Simulation summary

compound	space group	case	theory	remark	result	experimental value
MgZn₂O₃	C222, orthorhombic	-	AM05	-	energy relative to the I-4m2 order -2.095 meV/atom	-
AuCu2AsSe4	P-42m	-	PW91	-	calculated band gap 0.0 eV	-
SrMgS₂	P4/mmm, tetragonal	-	MACE-MPA-0 (machine-learned potential)	-	lowest optical phonon at the zone centre (negative if imaginary) -137.6 cm⁻¹	-
Ga₂AlBP₄	R3m, rhombohedral	-	PET-OMat-S (machine-learned potential)	-	volume 18 Å³ per atom	-
Pb4HgSnTe6	P-3m1	-	r2SCAN+SOC	doubtful: it includes the strain energy of another functional's geometry	formation energy -0.3 eV per atom	-
ceria (cerium dioxide)	-	-	PBE	-	calculated band gap 1.8 eV	band gap 3.19 eV
InB₃P₄	R3m, rhombohedral	-	LDA	-	density of states within about 0.2 eV of the Fermi level 0.205 states/eV per atom	-
Sn₄SSe₅Te₂	P3m1, trigonal	ε_biax = +3% in the (0001) plane	PBE+D3(BJ)	-	lattice constant a 3.978 Å; lattice constant c 23.41 Å; density 5.989 g/cm³; mean distance to the nearest neighbour 2.788 Å; shortest distance from Te to its first shell of neighbours 2.928 Å; longest distance from Te to its first shell of neighbours 2.939 Å	-
GeSi8C3	Cm	-	GFN1-xTB (tight binding)	-	volume 17 Å³ per atom	-
epsilon-FeSi-type nickel monosilicide	-	ε_biax = +2.4% in the (001) plane	CHGNet 0.3.0 (machine-learned potential)	-	volume 12 Å³ per atom	unstrained NiSi (Pnma): volume 12.10 Å³/atom (diffraction)
TaC	P63/mmc	-	CHGNet 0.3.0 (machine-learned potential)	-	volume 13 Å³ per atom	TaC (Fm-3m): volume 11.04 Å³/atom (diffraction)
SnGeSi	Pmm2, orthorhombic	under uniaxial strain of +1.5% in the [001] direction, other dimensions fixed	PBEsol	-	density of states within about 0.4 eV of the Fermi level 0.116 states/eV per atom; energy relative to the unstrained cell 1.538 meV/atom; uniaxial stress, positive in tension 1.317 GPa	-